| Crystal | Symmetry | Case | observed | Method | Remark | Result |
|---|---|---|---|---|---|---|
| NdCuGa3 | I4mm | - | ordered moment = 2.33 μB (single crystal, for Nd, 0.3 K, single-crystal neutron diffraction) | rMS-RPBEl | - | DOS within ~0.2 eV of E_F 0.740 states/eV per atom; spin polarization near the Fermi level 56.91 %; largest on-site spin moment 2.897 Bohr magnetons |
| Cu3Ti | No. 221 | - | - | SCAN | doubtful: the cell isn't fully relaxed | heat of formation 0.08 eV per atom |
| chalcopyrite AGS | - | +1.6% biaxial strain in the (100) plane | unstrained AgGaS2 (I-42d): band gap = 2.75 eV (298 K) | HSE06 | - | calculated band-gap energy 2.23 eV |
| In2GeS5 | No. 1 | - | - | PET-MAD-S 1.6 (machine-learned potential) | - | V/N 28.3 A^3/atom |
| gallium(II) sulfide (GaS) | No. 166 | -1% biaxial strain in the (10-10) plane | - | rev-vdW-DF2 | - | electron effective mass 0.18 mₑ |
| ScMgSi6 | No. 123 | - | - | PET-OMat-S (machine-learned potential) | - | V/N 15.6 A^3/atom |
| K2Ca2SbBi | No. 99 | - | - | LDA | - | heat of formation -0.85 eV per atom |
| NiCo3 | No. 166 | - | - | PBEsol | - | DOS within ~0.2 eV of E_F 1.068 states/eV per atom; mean carrier speed at the Fermi energy 3.105 10⁵ m/s; spin polarization near the Fermi level -71.93 %; largest on-site spin moment 1.730 Bohr magnetons |
| Mn3BeTe4 | No. 115 | +2.25% uniaxial strain along [110] | - | HSE06 | - | net spin moment 0.00 μB/atom |
| Hf3Si4C2Ge5 | No. 160 | - | - | PBEsol | - | V/N 18.2 A^3/atom |
| Al4TlRh5 | No. 123 | +3.6% shear strain between [100] and [001] | - | HSE03 | - | calculated band-gap energy 0.00 eV |
| Co2TaB4 | No. 71 | - | - | HSE06 | - | heat of formation -0.40 eV per atom |